Calculated properties

Q: What does HSE06+D3(BJ) give for 1T-SnSe2 [P-3m1] (+1.5% biaxial strain in the (0001) plane)?
A: The calculated band gap E$_{g}$ is 1.21 eV.
Experiment gives unstrained SnSe2 (P-3m1) a band gap of 1.2 eV (300 K, optical absorption).

Q: What does MS1 give for K3MgCdBiO6 [C2]?
A: The calculated band gap E$_{g}$ is 1.94 eV.

Q: What does HSE06 give for AgAl$_{2}$O$_{3}$Br [Cm]?
A: The calculated band gap E$_{g}$ is 1.95 eV.

Task: estimate the BLYP result for TiIrRhPt [Pmmm].
Answer: calculated band gap E$_{g}$ 0.00 eV

Task: estimate the HSE12 result for Al$_{4}$BAs$_{3}$Sb$_{2}$ [R3m] (remark: doubtful: the k-mesh, or the interpolation on it, may be too coarse).
Answer: calculated band gap E$_{g}$ 0.00 eV

Q: What does LDA give for LiAu$_{2}$ZnAl [P3m1] (constrained to the MgAu$_{2}$ZnAl lattice)?
A: The calculated band gap E$_{g}$ is 0.00 eV.

Task: estimate the HSE06 result for ScCdNi$_{4}$ [F-43m] (uniaxial [001] strain of -2%).
Answer: calculated band gap E$_{g}$ 0.00 eV

Task: estimate the GW (G0W0@r2SCAN) result for InAlB$_{2}$N$_{4}$ [Pm].
Answer: calculated band gap E$_{g}$ 3.56 eV

Q: What does EV93 give for Ag$_{2}$LiAsTeSe$_{3}$ [P1]?
A: The calculated band gap E$_{g}$ is 0.69 eV.

Q: What does sX-LDA give for B1 SrO ([001]–[110] shear strain: +1.2%)?
A: The calculated band gap E$_{g}$ is 4.44 eV.
Experiment gives unstrained SrO (Fm-3m) a band gap of 5.8 eV.

Q: What does HISS give for SrZnO$_{2}$ [P3$_{1}$21] (constrained to the BaZnO$_{2}$ lattice)?
A: The calculated band gap E$_{g}$ is 4.27 eV.
As measured, SrZnO2 (Pnma) has a band gap of 3.95 eV (nanostructure, optical absorption edge).

Task: estimate the rVV10 result for CoSi$_{2}$ [P4/mmm].
Answer: calculated band gap E$_{g}$ 0.00 eV

Q: What does HSE06 give for MoTi$_{3}$N$_{4}$ [Pmmm]?
A: The calculated band gap E$_{g}$ is 0.00 eV.

Task: estimate the HSE06 result for SrOs2O6 [P-31m] (+1.5% biaxial strain in the (0001) plane).
Answer: calculated band gap E$_{g}$ 0.00 eV

Task: estimate the HISS result for Ag$_{3}$AsSe$_{4}$ [P-43m] (remark: doubtful).
Answer: calculated band gap E$_{g}$ 0.80 eV

Q: What does WC give for KIF2 [P63/mmc] (-1.5% biaxial strain in the (10-10) plane)?
A: The calculated band gap E$_{g}$ is 1.45 eV.

Task: estimate the MS0 result for FeF$_{4}$ [Cmmm] (uniaxial [100] strain of -0.75%) (remark: not the ground state).
Answer: calculated band gap E$_{g}$ 1.17 eV

Task: estimate the HSE06 result for AlN [F-43m].
Answer: calculated band gap E$_{g}$ 4.64 eV
In the lab, AlN (F-43m) shows a band gap of 5.4 eV (zincblende, 0 K).

Q: What does HSE06 give for SrBi$_{2}$S$_{6}$ [P-31m]?
A: The calculated band gap E$_{g}$ is 0.65 eV.

Task: estimate the PBEsol0 result for LiZnN [F-43m].
Answer: calculated band gap E$_{g}$ 2.34 eV
Experiment gives it a band gap of 1.91 eV (at an unstated temperature).

Task: estimate the HSE06 result for SrSnO3 [Pm-3m] (at 10 GPa).
Answer: calculated band gap E$_{g}$ 3.95 eV
In experiments on SrSnO3 (perovskite, Pnma) at ambient pressure, the optical gap is 4.06 eV.

Q: What does PBEsol give for GeO2 [P1]?
A: The calculated band gap E$_{g}$ is 3.62 eV.
Experimentally, GeO2 (amorphous) has an optical gap of 5.6 eV (absorption edge, fused glass).

Q: What does HISS give for PdNi$_{2}$InSb [P3m1]?
A: The calculated band gap E$_{g}$ is 0.00 eV.

Task: estimate the HSE06 result for Fe$_{3}$AlGe$_{2}$ [Cmmm].
Answer: calculated band gap E$_{g}$ 0.00 eV

Task: estimate the r2SCANh result for MgZrO$_{3}$ [R-3] (constrained to the MgTiO$_{3}$ lattice).
Answer: calculated band gap E$_{g}$ 5.98 eV

Task: estimate the PBEsol result for Y$_{3}$Sc$_{2}$InN$_{6}$ [C2/m] (uniaxial strain ∥ [010]: +3.6%, transverse dimensions constant).
Answer: calculated band gap E$_{g}$ 0.59 eV

Q: What does r²SCAN give for TaRu$_{5}$Si$_{4}$ [P4/mmm] (under biaxial strain of +1.5% in the (110) plane, other dimensions fixed)?
A: The calculated band gap E$_{g}$ is 0.00 eV.

Task: estimate the r²SCAN result for InN [F-43m] (+2.4% biaxial strain in the (001) plane, other dimensions held).
Answer: calculated band gap E$_{g}$ 0.00 eV
As measured, unstrained InN (zincblende, F-43m) has a band gap of 0.61 eV (direct).

Task: estimate the HSE06 result for Ga$_{2}$GeTe [I-42d] (at a pressure of 4 GPa).
Answer: calculated band gap E$_{g}$ 1.36 eV

Q: What does HSE12s give for Ge5SiN8 [F-43m]?
A: The calculated band gap E$_{g}$ is 3.44 eV.

Task: estimate the PBEsol result for Ga$_{2}$AlBP$_{4}$ [R3m] (under biaxial strain of -2.25% in the (11-20) plane, other dimensions fixed).
Answer: calculated band gap E$_{g}$ 0.63 eV

Task: estimate the HSEsol result for Ba$_{6}$HfO$_{8}$ [Fm-3m] (at a pressure of 1 GPa).
Answer: calculated band gap E$_{g}$ 3.79 eV